When Mg$_2$CdZn$_2$S$_5$ in R3m is calculated with DFT (PBEsol), the theoretical density is 3.471 g/cm³, the ⟨d$_{NN}$⟩ is 2.377 Å, the lattice parameter along the a axis is 3.933 Å, the c-axis lattice parameter is 48.42 Å and the ⟨d$_{NN}$⟩ (S site, 4-fold coordination) is 2.414 Å.
When Co$_4$GeSi in Pmn2$_1$ is calculated with DFT (PBEsol) (remark: doubtful), the heat of formation is -0.33 eV/atom.
When rock-salt ScP in Fm$\bar{3}$m (at 16 GPa) is calculated with rSCAN, the DOS near E$_F$ (about ±0.2 eV) is 0.111 states/eV per atom.
We ran vdW-DF on GeSiO$_4$ in C2 and found that its mean atomic volume is 15.4 Å3/atom.
When Ga2AlSb3 in P3m1 is calculated with DFT (PBEsol), the bulk modulus K is 53 GPa.
We ran DFT (r2SCAN) on VCo2Pb in Fm-3m and found that its magnetic moment is 0.75 μ_B/atom.
When Ge$_3$N$_4$ in P31c is calculated with PET-MAD-S 1.6 (machine-learned potential), the heat of formation is -0.19 eV/atom. Experiment gives Ge3N4 (phase not stated) a formation enthalpy of -68.2 kJ/mol (298 K).
We ran DFT (PBEsol) on W$_4$MoC$_5$ in Cm and found that its mean atomic volume is 10.3 Å3/atom.
When t-HfO$_2$ is calculated with HSE06@PBE, the theoretical band gap is 6.46 eV. In the lab, HfO2 (amorphous) shows a band gap of 5.7 eV (electron energy loss spectroscopy).
When ZnTe in P6$_4$22 ((0001) biaxial strain, ε = +1.5%) is calculated with MACE-MPA-0 (machine-learned potential), the strain energy is 2.407 meV/atom and the mean in-plane normal stress in the tension-positive convention is 0.962 GPa.
We ran DFT-LDA on Th$_2$N$_2$Se in I4/mmm (at the lattice parameters of Th$_2$N$_2$Te) and found that its theoretical lowest direct band-gap energy E$_{dir}$ is 1.865 eV.
We ran DFT (PBE) on InGa$_2$N$_3$ in I$\bar{4}$m2 (uniaxial strain ε = -2% along [001]) and found that its electron effective mass m* is 0.07 mₑ.
When Pb5C3Ge2 in Imm2 is calculated with DFT (r2SCAN), the mean atomic volume is 23.7 Å3/atom.
We ran MACE-MPA-0 (machine-learned potential) on Ti$_2$NbCN$_2$ in P$\bar{3}$m1 and found that its mean atomic volume is 10.1 Å3/atom.
We ran DFT (PBEsol) on TiGe in P6$_3$/mmc (starting from the P63/mmc structure) and found that its DOS near E$_F$ (about ±0.2 eV) is 0.262 states/eV per atom and its average band velocity magnitude at E$_F$ is 3.352 10⁵ m/s.
We ran GW (G0W0@PBE) on LaNbO$_4$ in P$\bar{4}$m2 and found that its theoretical band gap is 2.35 eV. Experiment gives LaNbO4 (C2/c) an optical gap of 4.35 eV (from a fit that allows for excitons, at an unstated temperature, by diffuse reflectance, on a powder).